How well do first-principles methods describe C22H18N4O6S2 (P21/c)?

Volume
- calculated, rVV10: 9.733 Å³/atom
- calculated, r2SCAN+D3(BJ)-ATM: 9.841 Å³/atom
- calculated, MACE-MPA-0+D3(BJ) (machine-learned potential): 10.52 Å³/atom
- calculated, r2SCAN+D3(BJ): 9.695 Å³/atom
- calculated, HSE06+D3: 9.893 Å³/atom
- measured: 9.99 Å³/atom (123 K, diffraction)